First-principles data

| compound | space group | case | method | remark | result | experimental value |
|---|---|---|---|---|---|---|
| orthorhombic Ca2Ge | - | - | r2SCAN | - | magnetic moment 0.00 μB per atom | - |
| YAgTe2 | #113 | - | r2SCAN | - | magnetic moment 0.00 μB per atom | - |
| Ag2CdSiTe3Se | #8 | - | HSE06+D3 | - | magnetic moment 0.00 μB per atom | - |
| Pa2MnCo5B2 | #127 | - | r2SCAN | - | density 10.83 g/cm³; energy above competing phases 99 meV/atom; cohesive energy 5.47 eV/atom; states at Fermi level 0.64 per eV per atom | - |
| ZnSCl2 | #5 | gap: HSE06, wavelength: 589, thickness: 500 | r2SCAN with independent particles and HSE06's gap, at long wavelengths | - | long-wave refractive index by independent particles 1.73; long-wave birefringence by independent particles 0.118 | - |
| LuNi4As2 | #136 | (301) surface plane, no spin | r2SCAN | - | work function 4.18 eV | - |
| Er8BeAl7O24 | #1 | - | r2SCAN0 | 4f levels left out | calculated band gap 2.93 eV | - |
| SrCaCu2Al | #44 | - | r2SCAN | - | volume 22.9 Å³ per atom | - |
| rocksalt YbO | - | - | HSE06 | - | calculated band gap 0.63 eV | YbO (Fm-3m): band gap 0.25 eV (film, optical absorption) |
| AcI3 | P63/m | - | r2SCAN | - | shear modulus 11 GPa; Young's modulus 29 GPa | - |
| ScAl | #166 | - | r2SCAN | - | formation energy -0.41 eV per atom | - |
| Al2Si2O7 | P-31m | - | HSE06 | - | calculated band gap 7.77 eV | - |